Calculated properties

We ran HSE on MoSiGe (P3212) (+1.5% biaxial strain in the (11-20) plane) and found that its calculated minimum direct band gap is 0.952 eV.
When lithium gallium selenide (Pccm) is calculated with r²SCAN+D3(BJ), the orientationally averaged effective hole mass (harmonic average) is 0.551 mₑ and the ΔE relative to the Ibam configuration is 22.02 meV/atom.
When LiTaRuSi (F-43m) is calculated with r²SCAN0, the calculated minimum direct band gap is 3.084 eV.
We ran HISS+SOC on Ca2IrNi3P4 (P-4m2) (at 4 GPa) and found that its D(E) averaged from about 0.2 eV below to about 0.2 eV above EF is 0.349 states/eV per atom.
When scandium nickel borocarbide (I4/mmm) is calculated with PBEsol+DMFT, the maximum dynamically screened moment of a d shell in the paramagnetic state is 0.061 μ_B, the maximum short-time (τ = 0) d-shell moment is 1.040 μ_B and the quasiparticle mass renormalisation is 1.141.
When NbMn2Ga (Fm-3m) is calculated with AM05, the volume per atom is 13.0 Å^3/atom.
Measurements on unstrained TiSi2 (Fddd) find a volume of 14.14 Å³/atom (diffraction). We ran HSE on C40 titanium disilicide (P6222) (-1% biaxial strain in the (10-10) plane) and found that its volume per atom is 13.7 Å^3/atom.
When Li3MgO (Pm-3m) is calculated with HSEsol+SOC (remark: without LO-TO splitting), the highest phonon wavenumber at q = 0 (without LO–TO splitting) is 428 1/cm.
We ran PET-OMAD-S (machine-learned potential) on ordered Ta0.5Nb0.5Rh3 (P4/mmm) and found that its arithmetic mean of the Voigt and Reuss shear moduli is 148.6 GPa, its Young's modulus (Voigt–Reuss–Hill average) is 374.1 GPa, its elastic stiffness coefficient c11 is 481.1 GPa, its elastic stiffness coefficient c12 is 109.6 GPa, its elastic stiffness coefficient c13 is 185.7 GPa and its elastic stiffness coefficient c33 is 402.4 GPa.
When Ta4MoRuC2N4 (Cm) (+1.5% biaxial strain in the (001) plane) is calculated with MACE-MPA-0 (machine-learned potential) (remark: doubtful: it relaxed to a cell whose proportions differ from the given one's by over 8%), the strain energy is 3.254 meV/atom and the average in-plane stress (tensile positive) is 3.031 GPa.
When Al4Se4TeS (Pmm2) (-3% biaxial strain in the (100) plane) is calculated with r²SCAN, the volume per atom is 26.7 Å^3/atom.
Experimentally, unstrained V5S8 (C2/m) has an ordered moment of 1.5 μB (for V, neutron diffraction). We ran HSE on pentavanadium octasulfide (C2/m) (+1.5% biaxial strain in the (100) plane, other dimensions held) and found that its maximum site-projected spin moment is 1.979 μ_B.
We ran DFT-LDA on ordered Sn1.5Si1.5N4 (Pm) and found that its volume per atom is 13.0 Å^3/atom.
We ran BEEF-vdW on Zn3Ge (Immm) and found that its D(E) averaged from about 0.4 eV below to about 0.4 eV above EF is 0.296 states/eV per atom.
We ran SOGGA on Hf6NiGa2 (P-62m) (-1.5% uniaxial strain along [0001], other dimensions held) (remark: doubtful) and found that its strain energy is 2.949 meV/atom.
When Hf4Mn2Fe3Co3 (R-3m) is calculated with MACE-MPA-0 (machine-learned potential), the arithmetic mean of the Voigt and Reuss shear moduli is 66.94 GPa, the Young's modulus (Voigt–Reuss–Hill average) is 177.5 GPa, the ΔE relative to the P-1 configuration is -12.63 meV/atom, the Voigt-Reuss-Hill Poisson ratio ν_VRH is 0.326, the longitudinal wave velocity of the polycrystalline aggregate is 4.763 km/s and the transverse sound velocity vt of the polycrystalline aggregate is 2.422 km/s.
We ran rev-vdW-DF2 on WMoAs2Br2 (P3m1) and found that its volume per atom is 20.4 Å^3/atom.
We ran GGA-PBEsol on Rh2CuAl4 (R-3m) and found that its volume per atom is 14.3 Å^3/atom.
When unstrained CdSe (hexagonal, P63mc) is measured, the band gap is 1.8 eV. When cadmoselite (cadmium selenide) (+2.4% uniaxial strain along [1-100], other dimensions held) is calculated with DD-r²SCANH, the calculated Eg is 1.83 eV.
We ran GGA-PBEsol on Rb3NaAu2Sb2 (Pm) (remark: doubtful) and found that its total (electronic + ionic) dielectric constant is 15.4.
We ran r²SCAN on Hf2Pd3Au4 (C2/m) (+0.8% uniaxial strain along [010]) and found that its volume per atom is 16.9 Å^3/atom.
We ran rVV10 on Er2CCl2 (P-3m1) and found that its net magnetic moment μ is 1.20 μB/atom.
When Sr2CoVO6 (Fm-3m) is calculated with DFT-LDA, the calculated Eg is 0.28 eV.
When LiAg2NbSe4 (P-42m) is calculated with PET-OMat-S (machine-learned potential) (remark: without LO-TO splitting), the highest phonon wavenumber at q = 0 (without LO–TO splitting) is 365 1/cm.